According to HSE06 hybrid DFT, Pd3FeZn2 (space group P4/mmm) (on the lattice of Pd3FeCu2) has a largest single-site spin moment (m_max) of 3.577 μ_B. According to r2SCAN meta-GGA, cubic LaFeF6 (space group No. 225) (under biaxial strain of -0.8% in the (110) plane) has a largest single-site spin moment (m_max) of 4.189 μ_B, a ΔE vs. the undeformed cell of 0.946 meV/atom and a mean in-plane stress (negative in compression) of -0.989 GPa. According to PBEsol+SOC, orthorhombic Rb2VCl3F (space group No. 71) (remark: not the ground state) has a largest single-site spin moment (m_max) of 2.616 μ_B and a maximum absolute site-resolved orbital moment m_orb of 0.050 μ_B. According to PBEsol+SOC, orthorhombic CuGeO3 (space group Pmma) (+1% biaxial strain in the (001) plane, other dimensions held) (remark: not the ground state) has a largest single-site spin moment (m_max) of 0.612 μ_B and a maximum absolute site-resolved orbital moment m_orb of 0.059 μ_B. According to r²SCAN+rVV10, Cd2MnI6 (space group P-31m) (on the lattice of Ca2MnI6) has a largest single-site spin moment (m_max) of 4.671 μ_B. At the r²SCAN+D3(BJ) level, orthorhombic copper(II) metasilicate (CuSiO3) (space group No. 51) (remark: not the ground state) shows a largest single-site spin moment (m_max) of 0.722 μ_B. At the HSE06 hybrid DFT level, tetragonal Cs2MoCl4Br2 (space group No. 139) shows a largest single-site spin moment (m_max) of 1.520 μ_B. According to r2SCAN meta-GGA, tetragonal EuSc2O4I (space group No. 123) has a largest single-site spin moment (m_max) of 5.886 μ_B. According to r²SCAN+D4, rhombohedral AgCuF6 (space group No. 148) (under biaxial strain of +1.2% in the (11-20) plane) has a largest single-site spin moment (m_max) of 1.070 μ_B, a ΔE vs. the undeformed cell of 1.128 meV/atom and a mean in-plane stress (negative in compression) of 1.207 GPa. At the DFT-LDA level, trigonal Mg3Mn3Se4Te2 (space group No. 156) (remark: not the ground state) shows a largest single-site spin moment (m_max) of 4.809 μ_B. According to HSE12s, cubic cesium hexachlororuthenate (Cs2RuCl6) (space group No. 225) has a largest single-site spin moment (m_max) of 1.707 μ_B. At the HSE06 hybrid DFT level, Gadox (Gd2O2S) shows a largest single-site spin moment (m_max) of 6.939 μ_B. Experiment gives it an ordered moment of 6.78 μB (powder, for Gd, 1.8 K, magnetisation plateau above 12 T).